{"formula": "TlAgS2", "sg": "Pmc2_1, no. 26", "measured": "TlAgS2 (phase not stated): band gap 1.1 eV", "xc": "hybrid DFT (HSE06)", "calculated E_gap [eV]": 0.4}
{"formula": "orthorhombic CsAgCl2", "measured": "band gap 4.17 eV (powder, UV-vis absorption)", "xc": "DD-r2SCANH with spin-orbit coupling", "calculated E_gap [eV]": 5.4}
{"formula": "BiOI", "sg": "Cmcm, no. 63", "measured": "BiOI (matlockite, P4/nmm): band gap 1.74 eV (indirect)", "xc": "hybrid DFT (HSE06)", "calculated E_gap [eV]": 2.3}
{"formula": "NaInF4", "sg": "P21/c", "xc": "DFT (r2SCAN)", "calculated E_gap [eV]": 5.2}
{"formula": "BeAl2SeS3", "sg": "Ima2, no. 46", "xc": "DFT (PBE)", "calculated E_gap [eV]": 1.4}
{"formula": "Na2CuAlAs2", "sg": "Ibam", "xc": "an optimally tuned hybrid with spin-orbit coupling", "calculated E_gap [eV]": 1.6}
{"formula": "MgPd3HgIn", "sg": "P4mm, no. 99", "xc": "DFT (r2SCAN)", "calculated E_gap [eV]": 0.0}
{"formula": "FeP2S2", "sg": "P2_1/c, no. 14", "xc": "hybrid DFT (HSE06)", "calculated E_gap [eV]": 1.7}